Simulation summary

compound, space group, theory, E_f [eV per atom], observed
Cs2Ba4Ag2Au21, C2/m, r2SCAN+rVV10, -0.38, -
RbScSnO4, Pm, r²SCAN, -2.50, -
R-MnO2, -, r2SCAN+U, -1.83, "formation enthalpy -520.1 kJ/mol (orthorhombic, 298 K)"
Cu16CdGa15Se16S15At, P1, PBEsol, -0.49, -
Hf5Ti17Sb2O48, P1, HSE06, -3.09, -
Bi4ThO12, P-31m, r2SCAN+rVV10, -1.32, -
Ba3ScHfZrO8F, Amm2, HSE06, -3.48, -
MgGa2SiP4, I-42m, r²SCAN, -0.51, -
La4FeGa3O12, P-1, r²SCAN, -2.91, -
Sc4Ir7As6, Im-3m, revTPSS, -0.80, -
Zn4GeS6, Cc, HSE06, -0.72, -
K2Ag, P6_3/mmc, r2SCAN+rVV10, 0.21, -
B2 NiIn, -, r²SCAN, -0.11, "NiIn (P6/mmm): formation enthalpy -47.35 kJ/mol (298.15 K, experimental value quoted from Schmid)"
LiSrYMg3N4, P3m1, r²SCAN, -1.03, -
Ni16CoSi7O32, Cm, r2SCAN+U, -1.91, -
TaNb4Bi, Pmmn, r²SCAN, 0.09, -
Ba7NiNb16O48, P1, r2SCANh, -3.04, -
BaAlGeN3, P21, HSE06, -0.85, -
RaGe4O9, P-6c2, r²SCAN, -2.06, -
MoOsC, Pnnm, r²SCAN, 0.01, -
Pb3CuRu4O14, R-3m, PBEsol, -1.07, -
ZnBeS2, P41212, r2SCAN+rVV10, -1.03, -
Cs2SiAs2, P4_2/mcm, r2SCAN+rVV10, -0.58, -
PdSiSe, P2_13, r2SCAN+rVV10, -0.43, -